Simulation summary

r²SCAN predicts that lutetium sulfide in Pnma (uniaxial [001] strain of -1%) has a volume of 20.3 Å³ per atom. r²SCAN predicts that Y₈C₂BiPb₃ in Amm2 has a volume of 26.6 Å³ per atom. PBEsol gives Mn₂Ir₃Zn in P4/mmm (remark: not the ground state) a volume of 12.8 Å³ per atom. PET-OMAD-S+D3(BJ) (machine-learned potential) predicts that C₇Br₉N in Fdd2 has a volume of 21.4 Å³ per atom. PET-OMAD-S+D3(BJ) (machine-learned potential) predicts that carbon dioxide in R3̄c has a volume of 14.8 Å³ per atom. In the lab, CO2 (Pa-3) shows a volume of 14.82 Å³/atom (150 K, diffraction). PBEsol gives vacancy-ordered double perovskite cesium chloroplatinate (uniaxial [110] strain of -0.8%) a volume of 29.3 Å³ per atom. In experiments on unstrained Cs2PtCl6 (Fm-3m), the volume is 29.41 Å³/atom (diffraction). r²SCAN gives SrYF₅ in C2/c a volume of 13.6 Å³ per atom. SevenNet-0 (machine-learned potential) gives KCaNb₂O₆ in Cmmm a volume of 13.2 Å³ per atom. r²SCAN predicts that In₃GaAs₄ in I4/mmm (at 1.5 GPa) has a volume of 21.7 Å³ per atom. r²SCAN gives Y₅Ge₃ in P6₃/mcm a volume of 25.1 Å³ per atom. PBEsol predicts that NbAs2 in C2/m has a volume of 17.7 Å³ per atom. Experiment gives it a volume of 18.01 Å³/atom (295 K, diffraction). HSE06 predicts that Ni₇AuAl₄ in Pm has a volume of 11.9 Å³ per atom. MACE-MPA-0 (machine-learned potential) gives V2MoAl in P42/mmc (-1% uniaxial strain along [110]) a volume of 14.4 Å³ per atom. r²SCAN gives AlInTa₂O₈ in Cm a volume of 13.1 Å³ per atom. HSE06 gives Ta₃Mo₅ in Imm2 a volume of 16.3 Å³ per atom. r²SCAN predicts that double perovskite La₂ZnIrO₆ has a volume of 12.7 Å³ per atom. r²SCAN gives TaAsSe in P4/nmm a volume of 18.7 Å³ per atom. PBEsol gives Pt₄Co₄Ga in I4/mmm a volume of 13.0 Å³ per atom. Stillinger-Weber (force field) gives β-mercury sulfide a volume of 25.1 Å³ per atom. In experiments on HgS (F-43m), the volume is 25.05 Å³/atom (diffraction). r²SCAN+D3(BJ) gives PbIBr₂ in C2/m a volume of 44.1 Å³ per atom. GFN1-xTB (tight binding) predicts that Ge₁₀Sn₃SiC₂ in Cm has a volume of 21.8 Å³ per atom. PBEsol gives ScTaCoSi₂ in C2/m (at 4 GPa) a volume of 14.2 Å³ per atom. PBEsol predicts that Hf3Ti3CoSeS in P-6 (+1.6% biaxial strain in the (0001) plane) has a volume of 16.2 Å³ per atom. PET-OMat-S (machine-learned potential) gives LiSbSe₂ in R3̄m a volume of 23.5 Å³ per atom. r²SCAN gives La₂IrIn₈ in P4/mmm (uniaxial [110] strain of +2%) a volume of 25.5 Å³ per atom. Measurements on unstrained La2IrIn8 (P4/mmm) find a volume of 24.79 Å³/atom (293 K, diffraction). PET-OMat-S+D3(BJ) (machine-learned potential) predicts that La₂SnBr₂ in R3̄m (-2% (0001) biaxial strain) has a volume of 34.2 Å³ per atom. MS-PBEl predicts that Hf2SnO in Fdd2 (at 2 GPa) has a volume of 17.8 Å³ per atom. PBEsol gives Y2MnPt3Si4 in P-4m2 a volume of 16.4 Å³ per atom. PBEsol gives BaMn₂Sn₂ in I4/mmm a volume of 24.4 Å³ per atom. r²SCAN gives IrRh₃Ni₁₂ in Imm2 a volume of 12.8 Å³ per atom. SevenNet-l3i5 (machine-learned potential) gives Sr₃Ga₂Cu₂O₅Se₂ in I4/mmm a volume of 15.5 Å³ per atom. SevenNet-l3i5 (machine-learned potential) predicts that WNbPt₂ in Cmmm has a volume of 15.9 Å³ per atom.